DFT results

PBE run on jacobsite (manganese ferrite) finished: volume per atom = 10.8 Å³ per atom [experimental value: volume 10.96 Å³/atom (diffraction)]
PBE run on Nd2Cu9Mn3As7 in Pm finished: a = 9.909 Å, lattice parameter b = 3.990 Å, unit cell dimension c = 9.922 Å, conventional-cell β = 119.9 °
PBE+D4 run on GaAlAs2 in P3m1, at 2 GPa finished: hole effective mass (harmonic mean over directions) = 0.161 m_0
r2SCAN run on InPd2Sr2 in C2/c, monoclinic finished: density of electronic states g(E) within roughly 0.2 eV on either side of the Fermi level = 0.373 states/eV per atom